First-principles data

1. In6GaP7 (space group R3): DFT (PBEsol) volume 24.5 Å³ per atom
2. Br<sub>3</sub>Cs<sub>2</sub>Tl (space group Immm): DFT (PBEsol) volume 42.4 Å³ per atom
3. CaO<sub>4</sub>Ti<sub>2</sub> (space group Cmcm): PET-OMat-S (machine-learned potential) volume 10.9 Å³ per atom [experiment: volume = 10.87 Å³/atom (diffraction)]
4. zinc aluminate spinel (space group Fd-3m): DFT (PBEsol) volume 9.5 Å³ per atom [experiment: volume = 9.46 Å³/atom (diffraction)]
5. CdMg<sub>2</sub>Te<sub>4</sub>Zn (space group Pmm2): PBEsol+D3 volume 31.2 Å³ per atom
6. Au2Se (space group P-3m1): optPBE-vdW volume 21.1 Å³ per atom
7. C<sub>2</sub>HfSi (space group R3m): r2SCAN meta-GGA volume 13.1 Å³ per atom
8. Mo<sub>4</sub>Ti<sub>3</sub> (space group I4/mmm), under biaxial strain of +0.8% in the (001) plane: DFT (PBEsol) volume 15.7 Å³ per atom
9. tungsten(IV) selenide (WSe<sub>2</sub>) (space group P-6m2): r2SCAN+rVV10 volume 21.4 Å³ per atom [experiment: WSe2 (P63/mmc): volume = 20.15 Å³/atom (diffraction)]
10. C<sub>5</sub>H<sub>5</sub>BrClN (space group Pca2<sub>1</sub>), at 1.5 GPa: rVV10 volume 11.4 Å³ per atom [experiment: C5H5BrClN (Pca21) at ambient pressure: volume = 12.89 Å³/atom (297 K, diffraction)]
11. In<sub>2</sub>Zr<sub>3</sub> (space group R-3m), at 2 GPa: DFT (PBEsol) volume 21.3 Å³ per atom
12. Hf3TiC3N (space group Amm2): PET-MAD-S 1.6 (machine-learned potential) volume 11.7 Å³ per atom
13. AlCu<sub>2</sub>FeO<sub>4</sub> (space group P-3m1): rigid-ion Morse (force field) volume 10.4 Å³ per atom
14. NbMo3S7Se (space group P3m1): HSE06+D3(BJ) volume 17.2 Å³ per atom
15. HfMoO<sub>8</sub>TiZr (space group P222): r2SCAN+D3(BJ) volume 10.5 Å³ per atom
16. As<sub>2</sub>Cu<sub>3</sub>O<sub>8</sub> (space group P-1): MACE-MPA-0 (machine-learned potential) (remark: not the ground state) volume 13.1 Å³ per atom [experiment: As2Cu3O8 (P21/c): volume = 11.37 Å³/atom (diffraction)]